{"formula": "otavite (CdCO3)", "sg": "R-3c", "case": "pressurized to 12 GPa", "xc": "GGA-PBEsol", "calculated smallest valence-to-conduction band gap at the same k-point [eV]": 4.048}
{"formula": "rock-salt PbSe", "sg": "Fm-3m", "case": "+3% uniaxial strain along [001]", "expt.": "unstrained PbSe (rocksalt, Fm-3m): smallest direct gap 0.29 eV (300 K, direct)", "xc": "HSE06@PBE", "calculated smallest valence-to-conduction band gap at the same k-point [eV]": 0.602}
{"formula": "zinc blende ZnSe", "sg": "F-43m", "expt.": "band gap 2.67 eV (zincblende)", "xc": "GGA-PBEsol", "calculated smallest valence-to-conduction band gap at the same k-point [eV]": 1.239}
{"formula": "zinc blende BP", "sg": "F-43m", "expt.": "BP (F-43m): smallest direct gap 4.25 eV (film, photo- and electroreflectance)", "xc": "HSE", "calculated smallest valence-to-conduction band gap at the same k-point [eV]": 4.376}
{"formula": "wurtzite AlN", "case": "+2% biaxial strain parallel to (0001), zero out-of-plane strain", "expt.": "unstrained AlN (wurtzite, P63mc): band gap 6.2 eV (300 K, direct)", "xc": "GW (G0W0@PBEsol)", "calculated smallest valence-to-conduction band gap at the same k-point [eV]": 5.328}
{"formula": "trigonal ordered In0.75Al0.25P", "sg": "P3m1", "case": "with the lattice vectors of Ga3AlP4", "expt.": "In0.75Al0.25P (alloy, P63mc): band gap 2.05 eV (nanostructure, 300 K, cathodoluminescence)", "xc": "rSCAN", "calculated smallest valence-to-conduction band gap at the same k-point [eV]": 2.127}
{"formula": "B1 CaSe", "case": "-3% (001) biaxial strain", "expt.": "unstrained CaSe (NaCl type, Fm-3m): smallest direct gap 4.9 eV (single crystal, 2 K, direct gap at X point)", "xc": "GGA-PBE", "calculated smallest valence-to-conduction band gap at the same k-point [eV]": 2.737}
{"formula": "trigonal ordered Sc0.5In0.5N", "sg": "P3m1", "xc": "r²SCAN", "calculated smallest valence-to-conduction band gap at the same k-point [eV]": 1.797}
{"formula": "wurtzite MgSe", "case": "pressurized to 4.5 GPa", "expt.": "MgSe (zinc blende, F-43m) at ambient pressure: band gap 4.05 eV (300 K)", "xc": "GW (G0W0@PBE)", "calculated smallest valence-to-conduction band gap at the same k-point [eV]": 4.438}
{"formula": "zinc-blende AlAs", "sg": "F-43m", "case": "+1.5% biaxial strain in the (110) plane", "expt.": "unstrained AlAs (F-43m): smallest direct gap 2.9 eV (300 K)", "xc": "r2SCAN+D3(BJ)", "calculated smallest valence-to-conduction band gap at the same k-point [eV]": 2.423}
{"formula": "T2-MgAl2C2", "sg": "P-3m1", "case": "+0.8% biaxial strain in the (11-20) plane", "xc": "PBE+D3(BJ)", "calculated smallest valence-to-conduction band gap at the same k-point [eV]": 2.965}
{"formula": "Cd3ZnS4", "sg": "P-4m2", "xc": "GGA-PBE", "calculated smallest valence-to-conduction band gap at the same k-point [eV]": 1.143}
{"formula": "wurtzite InP", "sg": "P63mc", "expt.": "InP (P63mc): band gap 1.42 eV (nanostructure, 300 K, photoluminescence)", "xc": "HSE", "calculated smallest valence-to-conduction band gap at the same k-point [eV]": 1.563}
{"formula": "zinc blende ZnO", "case": "+1% (001) biaxial strain", "expt.": "unstrained ZnO (zinc blende, F-43m): band gap 3.27 eV", "xc": "GW (G0W0@PBE)", "calculated smallest valence-to-conduction band gap at the same k-point [eV]": 1.756}
{"formula": "c-BAs", "case": "pressurized to 6 GPa", "expt.": "BAs (F-43m) at ambient pressure: smallest direct gap 4.12 eV (298 K, ellipsometry)", "xc": "PBE0@PBE", "calculated smallest valence-to-conduction band gap at the same k-point [eV]": 4.787}
{"formula": "CaCN2", "sg": "R-3m", "case": "-0.8% biaxial strain in the (0001) plane", "xc": "HSE06@PBE", "calculated smallest valence-to-conduction band gap at the same k-point [eV]": 5.663}
{"formula": "MgO", "sg": "Fm-3m", "case": "+0.8% uniaxial strain along [001]", "expt.": "unstrained MgO (Fm-3m): band gap 7.83 eV", "xc": "HSE06@PBE", "calculated smallest valence-to-conduction band gap at the same k-point [eV]": 6.450}
{"formula": "B1 AgBr", "case": "pressurized to 8 GPa", "expt.": "AgBr (phase not stated) at ambient pressure: smallest direct gap 4.44 eV (4.2 K, exciton peak plus binding energy, optical absorption)", "xc": "GW (G0W0@PBE)", "calculated smallest valence-to-conduction band gap at the same k-point [eV]": 4.168}
{"formula": "rhombohedral B2AsSb", "sg": "R3m", "case": "[0001] axis strained uniaxially by -0.75%", "xc": "HSE06@PBE", "calculated smallest valence-to-conduction band gap at the same k-point [eV]": 2.123}
{"formula": "2H-SnS2", "sg": "P-3m1", "case": "at 1.5 GPa", "expt.": "SnS2 (CdI2 type (C6), P-3m1) at ambient pressure: smallest direct gap 2.88 eV (direct transition, optical absorption)", "xc": "HSE", "calculated smallest valence-to-conduction band gap at the same k-point [eV]": 2.562}
{"formula": "HfNiSn half-Heusler", "case": "+1.2% (001) biaxial strain", "xc": "GW (G0W0@PBE)", "calculated smallest valence-to-conduction band gap at the same k-point [eV]": 1.792}
{"formula": "InCl", "sg": "Fm-3m", "xc": "WC", "calculated smallest valence-to-conduction band gap at the same k-point [eV]": 1.034}
{"formula": "zinc blende CdSe", "sg": "F-43m", "case": "+2.4% biaxial strain parallel to (111), zero out-of-plane strain", "expt.": "unstrained CdSe (zincblende, F-43m): band gap 1.7 eV (300 K)", "xc": "rSCAN", "calculated smallest valence-to-conduction band gap at the same k-point [eV]": 0.857}
{"formula": "trigonal InAl2PAs2", "sg": "P3m1", "case": "[1-100] axis strained uniaxially by -2.25%", "xc": "GW (G0W0@PBE)", "calculated smallest valence-to-conduction band gap at the same k-point [eV]": 1.587}
{"formula": "trigonal CaAlSiH", "sg": "P3m1", "case": "-3% biaxial strain parallel to (0001), zero out-of-plane strain", "xc": "HSE06@PBE", "calculated smallest valence-to-conduction band gap at the same k-point [eV]": 1.904}
{"formula": "rhombohedral AgBiS2", "sg": "R-3m", "xc": "HSE06@PBE", "calculated smallest valence-to-conduction band gap at the same k-point [eV]": 1.768}
{"formula": "GeSi3", "sg": "P3m1", "case": "-1.5% uniaxial strain along [0001], other dimensions held", "xc": "HSE06@PBE", "calculated smallest valence-to-conduction band gap at the same k-point [eV]": 1.211}
{"formula": "Be2C", "sg": "Fm-3m", "case": "+1.6% uniaxial strain along [111], other dimensions held", "xc": "HSE", "calculated smallest valence-to-conduction band gap at the same k-point [eV]": 4.849}
{"formula": "Ca2PI", "sg": "R-3m", "case": "-2.4% biaxial strain in the (11-20) plane", "xc": "PBEsol+D3(BJ)", "calculated smallest valence-to-conduction band gap at the same k-point [eV]": 1.605}
{"formula": "CsCl-type CsBr", "sg": "Pm-3m", "expt.": "band gap 7.3 eV", "xc": "PBE0", "calculated smallest valence-to-conduction band gap at the same k-point [eV]": 6.421}
{"formula": "zinc blende AlP", "case": "[001] axis strained uniaxially by +1.6%", "expt.": "unstrained AlP (F-43m): smallest direct gap 3.62 eV (experimental value from Madelung's handbook)", "xc": "DFT-LDA", "calculated smallest valence-to-conduction band gap at the same k-point [eV]": 3.141}
{"formula": "rutile SnO2", "sg": "P42/mnm", "case": "-1% biaxial strain in the (001) plane", "expt.": "unstrained SnO2 (tetragonal, P42/mnm): band gap 3.6 eV", "xc": "GW (G0W0@PBE)", "calculated smallest valence-to-conduction band gap at the same k-point [eV]": 2.446}